With r2SCAN+rVV10, we obtain for monoclinic AgK3Np2S6 (C2/m, monoclinic) a V/N of 25.5 Å³/atom.
Calculations on half-Heusler BiHoNi with r2SCAN yield a V/N of 21.9 Å³/atom.
With r2SCAN+rVV10, we obtain for tetragonal S4SnSr3 (I4/mmm, tetragonal) a V/N of 26.6 Å³/atom.
With r2SCAN, we obtain for Pm2O3 (C2/m) a V/N of 15.3 Å³/atom.
Calculations on Ba2Ca(BO3)2 (R-3m) with r2SCAN yield a V/N of 13.8 Å³/atom. As measured, Ba2Ca(BO3)2 (C2/m) has a volume of 13.76 Å³/atom (diffraction).
Calculations on monoclinic Br8PaSrTl2 (P2/m, monoclinic) with r2SCAN+rVV10 yield a V/N of 38.3 Å³/atom.
Calculations on U2ZrS6 (C2/m) with r2SCAN+rVV10 yield a V/N of 25.8 Å³/atom.
With r2SCAN+rVV10, we obtain for monoclinic Cl8PbPuTl2 (P2/m, monoclinic) a V/N of 31.0 Å³/atom.
With r2SCAN+rVV10, we obtain for orthorhombic Ra(OH)2·3H2O (Pnma, orthorhombic) a V/N of 9.3 Å³/atom.
Calculations on tetragonal Mg8Sn (I4/mmm, tetragonal) with r2SCAN yield a V/N of 22.6 Å³/atom.
Calculations on FeAs2 (Pnnm) with r2SCAN yield a V/N of 15.0 Å³/atom. Measurements on it find a volume of 15.19 Å³/atom (diffraction).
Calculations on monoclinic GeNaS2 (P2/m, monoclinic) with r2SCAN yield a V/N of 23.9 Å³/atom.
Calculations on K2LiPbBr5 (Cmc21) with r2SCAN+rVV10 yield a V/N of 31.1 Å³/atom.
With r2SCAN+rVV10, we obtain for C20H19NO4S (P1) a V/N of 9.5 Å³/atom. When C20H19NO4S (P1) is measured, the volume is 9.92 Å³/atom (153 K, diffraction).
Calculations on monoclinic NiRhSb6 (C2/m, monoclinic) with r2SCAN+rVV10 yield a V/N of 24.5 Å³/atom.
Calculations on rhombohedral Co2Se3 (R-3c, rhombohedral) with r2SCAN yield a V/N of 16.5 Å³/atom.
With r2SCAN, we obtain for orthorhombic Ga3LiNa (Cmcm, orthorhombic) a V/N of 18.3 Å³/atom.
With r2SCAN, we obtain for CmSbO4 (P21/c) a V/N of 13.2 Å³/atom.
Calculations on orthorhombic Br2C3Ca3 (Cmcm, orthorhombic) with r2SCAN yield a V/N of 19.9 Å³/atom.
Calculations on TiNb2O6 (C2) with r2SCAN+U yield a V/N of 11.3 Å³/atom.
With r2SCAN+rVV10, we obtain for tetragonal AlIn2Sb3 (I-4m2, tetragonal) a V/N of 32.7 Å³/atom.
With r2SCAN, we obtain for tetragonal MoN4Rb2Ti (I-4, tetragonal) a V/N of 18.5 Å³/atom.
With r2SCAN+rVV10, we obtain for orthorhombic Ag2Cl4CsTl (I222, orthorhombic) a V/N of 29.5 Å³/atom.
Calculations on tetragonal AgCu9 (P4/mmm, tetragonal) with r2SCAN yield a V/N of 12.1 Å³/atom.